{"formula": "trirutile magnesium ditantalate", "case": "As on the O site (site 2 of 2), substituted fraction x = 1/24", "xc": "HSE06 hybrid DFT", "theoretical max. energy gap near E_F [eV]": 1.687, "theoretical energy gap between occupied and unoccupied states [eV]": 1.687, "net μ_spin per cell [μ_B]": 1, "maximum site-projected spin moment [μ_B]": 0.425, "experiment": "MgTa2O6 (P42/mnm): optical gap = 4.28 eV (at an unstated temperature, from the absorption edge in transmission, on a single crystal)"}
{"formula": "monoclinic CaPb2SrTe4", "sg": "P2/m", "xc": "rev-vdW-DF2", "remark": "doubtful: it includes the strain energy of another functional's geometry", "ΔH_f [eV atom⁻¹]": -1.05}
{"formula": "tetragonal CuHf4Si", "sg": "P4/mcc", "xc": "LDA+U", "density of states N(E) averaged over approximately E_F ± 0.4 eV [states/eV per atom]": 0.961}
{"formula": "tetragonal CaCoSi", "sg": "P4/nmm", "case": "(100) face, 5.8-Å-thick slab", "xc": "r2SCAN+rVV10", "density of states N(E) averaged over approximately E_F ± 0.2 eV [states/eV per atom]": 0.565}
{"formula": "Sr3PdCu", "case": "(010) film, about 8 Å thick (on the ordered crystal's own axes), with Ba for the outermost Sr", "xc": "r2SCAN meta-GGA", "density of states N(E) averaged over approximately E_F ± 0.2 eV [states/eV per atom]": 0.735}
{"formula": "tetragonal BaLaMgO6Ru", "sg": "I-4", "case": "Rb on the Ba site, substituted fraction x = 1/4", "xc": "DFT (PBEsol)", "remark": "not the ground state", "net μ_spin per cell [μ_B]": 11, "maximum site-projected spin moment [μ_B]": 1.439}
{"formula": "tetragonal As4GeMgSiZn", "sg": "I-4", "xc": "PBEsol+D3(BJ)", "directionally averaged hole effective mass (harmonic mean) [m_e]": 0.180}
{"formula": "tetragonal AlPd5Zn4", "sg": "P4/mmm", "case": "(110) face, 4.4-Å-thick slab", "xc": "r2SCAN meta-GGA", "density of states N(E) averaged over approximately E_F ± 0.2 eV [states/eV per atom]": 0.421}
{"formula": "monoclinic ordered Zr0.5Ti0.5N", "sg": "C2/m", "case": "(010) face, 6.2-Å-thick slab", "xc": "optB88-vdW", "work function Φ [eV]": 3.44}
{"formula": "tetragonal AuNi2Zn", "sg": "P4/mmm", "xc": "DFT (PBEsol)", "bulk modulus B_0 [GPa]": 186}
{"formula": "cubic Cs2F6KRh", "sg": "Fm-3m", "case": "neutral Cs-on-K antisite defect, supercell size: 40 atoms, reference: pure elements", "xc": "r2SCAN meta-GGA", "defect formation enthalpy ΔH_f [eV]": 1.11}
{"formula": "W5S7Se3", "case": "Te substituting for S (site 3 of 7) in a sheet, 1 in 14", "xc": "DFT (PBEsol)", "a [Å]": 3.198, "unit cell dimension b [Å]": 27.65, "distance between the outermost atomic planes [Å]": 3.722, "avg. dopant–NN distance (3 neighbors) [Å]": 2.704, "change in the in-plane area per atom [%]": 0.936}
{"formula": "KHBr2", "sg": "P63/mmc", "case": "(11-20) surface, 7.7 Å film", "xc": "HSE06 hybrid DFT", "CBM depth below vacuum [eV]": 1.53}
{"formula": "rhombohedral I2RbTl", "sg": "R-3m", "case": "Cd on the Tl site, substituted fraction x = 1/7", "xc": "vdW-DF-cx", "theoretical max. energy gap near E_F [eV]": 1.786, "theoretical energy gap between occupied and unoccupied states [eV]": 0.270}
{"formula": "IrGe4", "sg": "P3121", "case": "Zn substituting for Ir, 1 in 6", "xc": "r2SCAN meta-GGA", "density of states N(E) averaged over approximately E_F ± 0.4 eV [states/eV per atom]": 0.261}
{"formula": "hexagonal Cs3As (tricesium arsenide)", "sg": "P63cm", "xc": "r2SCAN meta-GGA", "ΔH_f [eV atom⁻¹]": -0.43}
{"formula": "tetragonal BaIn3Pt", "sg": "I4mm", "xc": "r2SCAN meta-GGA", "a [Å]": 4.819, "c [Å]": 11.65, "crystallographic density D_x [g/cm3]": 8.306, "average nearest-neighbour interatomic distance [Å]": 2.880, "minimum atomic pair distance r_min [Å]": 2.671}
{"formula": "hexagonal Ru2Sn3Ti3", "sg": "P-62m", "case": "(10-10) face, 12.6-Å-thick slab", "xc": "AM05", "density of states N(E) averaged over approximately E_F ± 0.2 eV [states/eV per atom]": 0.664}
{"formula": "Ruddlesden-Popper Mn2O7Sr3", "case": "neutral O vacancy defect (site 3 of 3), calculated in a cell of 48 atoms", "xc": "r2SCAN+rVV10", "remark": "not the ground state", "net μ_spin per cell [μ_B]": 26, "maximum site-projected spin moment [μ_B]": 2.959}
{"formula": "cubic tricopper nitride", "case": "Mn on the Cu site, substituted fraction x = 1/24", "xc": "HSE06 hybrid DFT", "remark": "doubtful: the moment doesn't fit the electron count, so bands are partly filled on this k-mesh", "theoretical max. energy gap near E_F [eV]": 0.368, "theoretical energy gap between occupied and unoccupied states [eV]": 0.000, "net μ_spin per cell [μ_B]": 4.5, "maximum site-projected spin moment [μ_B]": 3.803, "experiment": "undoped Cu3N (anti-ReO3, Pm-3m): optical gap = 1.92 eV (UV-vis absorption)"}
{"formula": "rhombohedral As2CaTa", "sg": "R-3m", "case": "Ba on the Ca site, substituted fraction x = 1/7", "xc": "DFT (PBEsol)", "density of states N(E) averaged over approximately E_F ± 0.4 eV [states/eV per atom]": 0.420}
{"formula": "orthorhombic ordered W0.5Mo0.5", "sg": "Amm2", "case": "neutral Mo-on-W antisite defect (site 3 of 3), calculated in a cell of 36 atoms", "xc": "HSE12", "density of states N(E) averaged over approximately E_F ± 0.4 eV [states/eV per atom]": 0.365}
{"formula": "Y2FeGa6", "sg": "Fm-3m", "case": "(111) surface, 14.8 Å film", "xc": "HSE06 hybrid DFT", "remark": "doubtful: it includes the strain energy of another functional's geometry", "E_surf [J m-2]": 0.93}
{"formula": "cubic Cu3MoTe4", "sg": "P-43m", "xc": "DFT (PBEsol)", "density of states N(E) averaged over approximately E_F ± 0.4 eV [states/eV per atom]": 0.659}